crystal & space group & functional & formation energy per atom [eV/atom] & measured \\
\hline
trigonal La6MgSn2S14 & P3, no. 143 & DFT-r2SCAN & -1.94 & - \\
rhombohedral CrWF6 & R-3, no. 148 & r2SCAN+U & -2.78 & - \\
CaBr2·6H2O & P321 & r2SCAN+rVV10 & -1.28 & formation enthalpy = -597.2 kcal/mol for CaBr2(H2O)6 (298 K) \\
hexagonal trithallium phosphate (Tl3PO4) & P63, no. 173 & DFT-r2SCAN & -1.68 & - \\
monoclinic Y2MnFeO6 & P21/c, no. 14 & r2SCAN+U & -2.94 & - \\
tetragonal Tl3CoCl5 & I4/mcm, no. 140 & r2SCAN+U+rVV10 & -1.13 & - \\
hexagonal thallium(I) orthoborate (Tl3BO3) & P63/m, no. 176 & DFT-r2SCAN & -1.45 & - \\
NaYS2 & R-3m & DFT-r2SCAN & -2.15 & - \\
matlockite-type lanthanum oxide chloride & - & DFT-r2SCAN & -3.51 & formation enthalpy = -993.7 kJ/mol, or -3.433 eV/atom (powder, 298 K) \\
SrMg2FeH8 & P-3m1 & DFT-r2SCAN & -0.43 & - \\
O3-type NaCrS2 & R-3m & DFT-r2SCAN & -1.27 & - \\
orthorhombic KNa2AuO2 & Pnnm, no. 58 & DFT-r2SCAN & -1.21 & - \\